{"compound": "Cu2PbO2", "space_group": "C2/c", "method": "DFT-LDA", "computed widest DOS gap near the Fermi level EF [eV]": 0.631, "computed HOMO-LUMO gap [eV]": 0.631, "experiment": "band gap 1.7 eV (powder, optical measurement)"}
{"compound": "AgP2VSe6", "space_group": "C2", "system": "sheet, 2-layer", "method": "DFT (PBE)", "E_vac − E_VBM [eV]": 4.98}
{"compound": "Hf3InN4", "space_group": "Pm-3m", "system": "Sn_In, 1/4 substitution", "method": "DFT (PBE)", "remark": "doubtful: it includes the strain energy of another functional's geometry", "substitution energy E_sub [eV]": 0.96}
{"compound": "In3Ga2AlP6", "space_group": "P3m1", "system": "Pb_Ga (site 1 of 2), 1/6 substitution", "method": "r2SCAN+D3(BJ)", "computed widest DOS gap near the Fermi level EF [eV]": 0.523, "computed HOMO-LUMO gap [eV]": 0.000}
{"compound": "GaS", "space_group": "R-3m", "system": "sheet, 1 layer", "method": "r2SCAN+rVV10", "E_vac − E_VBM [eV]": 6.54, "experiment": "GaS (P63/mmc): ionisation energy 6.5 eV (ultraviolet photoemission in ultrahigh vacuum)"}
{"compound": "LuF3", "space_group": "P-3m1", "system": "(11-20) surface, 3.9 Å thin film", "method": "r2SCAN meta-GGA", "E_vac − E_VBM [eV]": 9.19}
{"compound": "InAlO3", "space_group": "R3c", "system": "(11-20) surface, 5.2 Å film", "method": "PBEsol+D3", "electron affinity [eV]": 4.80}
{"compound": "MnCoBi2Sb2", "space_group": "Pm", "method": "DFT (PBE)", "magnetization M [Bohr magnetons per atom]": 0.40}
{"compound": "BeZn2S2Te", "space_group": "Imm2", "system": "(010) surface, 7.8 Å thin film", "method": "r2SCAN meta-GGA", "electron affinity [eV]": 3.12}
{"compound": "Mg", "space_group": "R-3m", "system": "(0001) surface, 13.1 Å thin film", "method": "DFT (PBE)", "average DOS within approximately ±0.2 eV of the Fermi level [states/eV per atom]": 0.435}
{"compound": "SrCdAs2O7", "space_group": "P-1", "method": "r2SCAN meta-GGA", "remark": "doubtful: it includes the strain energy of another functional's geometry", "formation enthalpy [eV atom⁻¹]": -1.89}
{"compound": "LiAlS2", "space_group": "P3m1", "method": "DFT (PBEsol)", "computed widest DOS gap near the Fermi level EF [eV]": 1.435, "computed HOMO-LUMO gap [eV]": 1.435}
{"compound": "MgZnO2", "space_group": "P3m1", "system": "(11-20) surface, 9.8 Å film", "method": "HSE06@PBE", "computed VBM–CBM gap [eV]": 3.86, "experiment": "Mg0.5Zn0.5O (alloy): band gap 4.5 eV (film)"}
{"compound": "rhombohedral SbI3", "space_group": "R-3", "system": "under -0.5% of biaxial strain in the (0001) plane", "method": "PBE0", "computed widest DOS gap near the Fermi level EF [eV]": 3.386, "computed HOMO-LUMO gap [eV]": 3.386, "experiment": "unstrained SbI3 (R-3): band gap 2.1 eV (single crystal, 295 K, optical absorption)"}
{"compound": "Nb3WO8", "space_group": "C2/m", "method": "DFT (PBEsol)", "computed VBM–CBM gap [eV]": 0.00}
{"compound": "Cd2SSe", "space_group": "R-3m", "method": "DFT (PBE)", "remark": "doubtful", "average DOS within approximately ±0.4 eV of the Fermi level [states/eV per atom]": 0.130}